Simulation summary

[optB88-vdW] hexagonal YSi2, Zn-for-Si substitution (ZnSi), on 1 of 16 sublattice sites (remark: doubtful: it includes the strain energy of another functional's geometry): substitution energy = -1.0 eV
[PBEsol+DMFT] MgRuAs (P4/nmm), Co substituting for Ru, 1 in 8: maximum dynamically screened moment of a d shell in the paramagnetic state = 0.190 μB, maximum equal-time d-shell moment = 1.417 μB
[PBEsol] TiCo7Al8 (I4/mmm), close pair: electronic density of states near the Fermi level (within about 0.4 eV) = 0.628 states/eV per atom, pair interaction energy (negative = attractive) = -0.532 eV
[PBEsol] Fe4AlSi3 (P4/mmm), In-for-Al substitution (InAl), on 1 of 4 sublattice sites: electronic density of states near the Fermi level (within about 0.4 eV) = 0.555 states/eV per atom
[HSE06] Sc2TiAs3 (I4/mmm), (110)-oriented surface, d_slab = 5.3 Å: computed band-gap energy = 0.0 eV
[r²SCAN] RbZnI3 (C2/m), (001) surface, 5.8 Å film: electron affinity χ = 2.1 eV
[PBEsol] Zn3SSeTe (Pm), As-for-Te substitution (AsTe) (site 1 of 2), on 1 of 4 sublattice sites (remark: doubtful): substitution energy = 1.0 eV
[PBEsol] Sc4IrPt2Zn (R-3m), neutral Zn vacancy, 32-atom cell, from the pure elements: defect formation enthalpy ΔH_f = 0.6 eV
[HSE06] TiWNi2Si2 (P2_1/m), (010)-oriented surface, d_slab = 7.2 Å: E_vac − E_F = 4.7 eV
[r²SCAN] ZrAg4 (Immm), (001)-oriented surface, d_slab = 21.8 Å: surface energy σ = 1.0 J m⁻²
[PBEsol] Pd3In7 (Im-3m), Cd substituting for In (4-fold site), 1 in 28 (remark: doubtful): electronic density of states near the Fermi level (within about 0.4 eV) = 0.251 states/eV per atom
[PBEsol] CoPS (Pca2_1), (100)-oriented surface, d_slab = 10.7 Å: surface energy σ = 1.5 J m⁻²
[N12-SX] RaO (Fm-3m), (110)-oriented surface, d_slab = 4.0 Å: E_vac − E_VBM = 3.4 eV
[r²SCAN] LaPtAlSi2 (I4mm), (100) surface, 8.7 Å film: E_vac − E_F = 4.0 eV
[MS0] NbCr2 (P6_3/mmc): electronic density of states near the Fermi level (within about 0.4 eV) = 0.987 states/eV per atom
[DD-RSH-CAM] tetragonal LaVO4 (I41/amd), Sb substituting for V, 1 in 6: computed width of the largest electronic gap close to E_F = 6.226 eV, computed highest occupied to lowest unoccupied eigenvalue gap = 6.226 eV [experiment: undoped LaVO4 (monoclinic monazite, P21/c): band gap 3.5 eV (powder)]
[PET-OMat-S (machine-learned potential)] In4Ga4As7Sb (Pm), Mg-for-In substitution (MgIn) (site 4 of 4), on 1 of 8 sublattice sites: substitution energy = -0.2 eV
[HSE06] CsRb3Li4Si2O8 (P1): computed band-gap energy = 5.8 eV
[r2SCAN+SOC] BaScAs (P4/nmm), (101) surface, 4.0 Å film (remark: doubtful: it includes the strain energy of another functional's geometry): surface energy σ = 0.7 J m⁻²
[PBEsol] TaWGe (P-62m), (10-10) surface, 12.2 Å film: surface energy σ = 2.7 J m⁻²
[PBEsol] CuPtSb (F-43m), (110)-oriented surface, d_slab = 8.6 Å: surface energy σ = 1.0 J m⁻²
[LDA] Ti3Cu2Ga (P4/mmm) (remark: doubtful: it includes the strain energy of another functional's geometry): E_f = -0.2 eV/atom
[PET-OMAD-S (machine-learned potential)] Hg2Zn3Se3Te2 (Cm): volume per atom = 27 Å3/atom
[LDA] BaAl2Si2 (I4/mmm), neutral Al vacancy, 25-atom cell, from the pure elements (remark: doubtful: it includes the strain energy of another functional's geometry): defect formation enthalpy ΔH_f = 1.4 eV